When L12 Pd3Fe (-1.2% isotropic strain within the (001) plane) is calculated with PET-OMat-S (machine-learned potential), the V/N is 14.5 Å^3/atom.

We ran r²SCAN+D3(BJ) on bismuthinite (Bi2S3) in Pnma, orthorhombic (+2.4% isotropic strain within the (001) plane) and found that its V/N is 25.8 Å^3/atom. Measurements on unstrained Bi2S3 (Pnma) find a volume of 25.11 Å³/atom (diffraction).